Calculated properties

- ScTaFeCo in P4mm, #99, (110)-oriented surface, 4.3 Å film: r²SCAN (remark: doubtful) electron spin polarization in an energy window around EF -11.52 %
- Heusler Co2MnSi in Fm-3m: GGA-PBEsol (remark: doubtful: the average over energy may be far from the value at the Fermi level itself, and can even change the other way) electron spin polarization in an energy window around EF 60.37 %
- LiFe6Ge4 in R-3m, (0001) surface, 6.4 Å film: GGA-PBEsol (remark: doubtful) electron spin polarization in an energy window around EF -23.32 %
- L12 Ni3Fe, (111)-oriented surface, 8.1 Å film: r²SCAN (remark: doubtful) electron spin polarization in an energy window around EF -57.55 %
- HfVO4 in Cmmm, #65, (010)-oriented surface, 13.3 Å film: revPBE (remark: doubtful) electron spin polarization in an energy window around EF 100 %
- VFeCoGe in F-43m, #216, tantalum incorporated on the vanadium sublattice (Ta(V)), 1 in 8: GGA-PBE (remark: doubtful: the average over energy may be far from the value at the Fermi level itself, and can even change the other way) electron spin polarization in an energy window around EF 52.84 %
- delafossite PdCoO2 in R-3m, neutral Co vacancy, 28-atom cell: GGA-PBE electron spin polarization in an energy window around EF -15.05 %, net spin magnetization integrated over the cell 2.166 μ_B, maximum local spin moment 0.204 μ_B
- HfFeGe in P-62m, #189, (10-10)-oriented surface, 11.2 Å film: r²SCAN (remark: doubtful) electron spin polarization in an energy window around EF -33.61 %
- Ba2TiRuO6 in P4/mmm, #123: GGA-PBE electron spin polarization in an energy window around EF 4.62 %
- L10 NiFe in P4/mmm, #123, (110)-oriented surface, 7.0 Å film: GGA-PBE (remark: doubtful) electron spin polarization in an energy window around EF -65.61 %
- MnMoN2 in P63/mmc: GGA-PBE (remark: doubtful) electron spin polarization in an energy window around EF -12.31 %
- bcc Fe in Im-3m, (110) surface, 6.0 Å film: GGA-PBE (remark: doubtful) electron spin polarization in an energy window around EF -48.54 %
- Mn3Sn in P6_3/mmc, #194, (0001)-oriented surface, 4.2 Å film: GGA-PBEsol (remark: doubtful) electron spin polarization in an energy window around EF 13.38 %, maximum local spin moment 2.685 μ_B
- CeNi2GaAs in I4mm, #107, neutral vacancy on the cerium sublattice (VCe), 25-atom cell: GGA-PBEsol electron spin polarization in an energy window around EF 18.41 %, net spin magnetization integrated over the cell 1.184 μ_B, maximum local spin moment 0.271 μ_B
- NiO in Fm-3m, #225: GGA-PBEsol (remark: not the ground state) electron spin polarization in an energy window around EF -18.85 %, maximum local spin moment 1.022 μ_B; vs experiment: ordered moment = 1.698 μB (for Ni, 300 K, neutron powder diffraction)
- CuFeSe2 in P3m1, #156, (11-20)-oriented surface, 3.9 Å film: GGA-PBE electron spin polarization in an energy window around EF 19.22 %, maximum local spin moment 2.691 μ_B
- A-type Ce2O3: GGA-PBEsol electron spin polarization in an energy window around EF 94.34 %, maximum local spin moment 0.888 μ_B
- Hf3VSe8, arsenic incorporated on the selenium sublattice (As(Se)) (next to 3 Hf) in a sheet, 12.5% As: GGA-PBEsol electron spin polarization in an energy window around EF 37.11 %
- MnFe2Ni2 in I4mm, #107, cobalt incorporated on the iron sublattice (CoFe) (next to 8 Fe and 4 Mn), 10% Co: GGA-PBE electron spin polarization in an energy window around EF 0.16 %, net spin magnetization integrated over the cell 17.25 μ_B, maximum local spin moment 2.368 μ_B
- SrBaRhO4 in I4mm: SCAN (remark: doubtful) electron spin polarization in an energy window around EF -67.17 %, maximum local spin moment 0.583 μ_B
- Pt2Rh, (0001)-oriented film, about 14 Å thick ({111} on the underlying cubic axes), with Ni for the outermost Pt: GGA-PBE electron spin polarization in an energy window around EF -24.57 %
- BiVN2F2 in Cmmm, #65, (010)-oriented surface, 7.5 Å film: GGA-PBE (remark: doubtful) electron spin polarization in an energy window around EF 57.92 %
- Cu2MnSn in Cmcm, (001) surface, 6.5 Å film: r²SCAN (remark: doubtful) electron spin polarization in an energy window around EF -2.99 %
- Mn3Ir2Al3 in P-6m2, #187, zinc incorporated on the aluminum sublattice (ZnAl) (9-fold site), 8.33% Zn: GGA-PBE (remark: doubtful: the average over energy may be far from the value at the Fermi level itself, and can even change the other way) electron spin polarization in an energy window around EF -14.50 %
- Fe2AlO4 spinel, lead incorporated on the aluminum sublattice (PbAl), 1 in 4: GGA-PBEsol electron spin polarization in an energy window around EF -54.74 %, net spin magnetization integrated over the cell 35.09 μ_B, maximum local spin moment 3.784 μ_B
- CrMnSb2 in Pnnm, #58, vanadium incorporated on the chromium sublattice, 12.5% V: GGA-PBEsol (remark: doubtful: the average over energy may be far from the value at the Fermi level itself, and can even change the other way) electron spin polarization in an energy window around EF -4.48 %
- Fe2AlB2 in Cmmm: DFT-LDA electron spin polarization in an energy window around EF -10.32 %, maximum local spin moment 1.401 μ_B; vs experiment: ordered moment = 1 μB (orthorhombic AlFe2B2 type, powder, for Fe, magnetometry)
- WCr3O8 in Cmmm, #65, neutral vacancy on the chromium sublattice (VCr) (site 1 of 2), 24-atom cell: GGA-PBEsol (remark: doubtful: the average over energy may be far from the value at the Fermi level itself, and can even change the other way) electron spin polarization in an energy window around EF 83.01 %
- VSnO4 in Cmmm, #65, neutral vacancy on the oxygen sublattice (v(O)) (next to 1 Sn and 2 V), 24-atom cell: GGA-PBEsol electron spin polarization in an energy window around EF 95.32 %, net spin magnetization integrated over the cell 5.992 μ_B, maximum local spin moment 1.428 μ_B
- full-Heusler MnFe2Si: GGA-PBEsol electron spin polarization in an energy window around EF 84.13 %, maximum local spin moment 2.429 μ_B
- Fe2CoNi in P4/mmm, #123, (110)-oriented surface, 8.2 Å film: GGA-PBE (remark: doubtful) electron spin polarization in an energy window around EF -65.31 %
- Mn6Ni16Ge7 in Fm-3m, #225, gallium incorporated on the germanium sublattice (GaGe) (site 1 of 2), 1 in 7: GGA-PBEsol (remark: doubtful: the average over energy may be far from the value at the Fermi level itself, and can even change the other way) electron spin polarization in an energy window around EF -14.33 %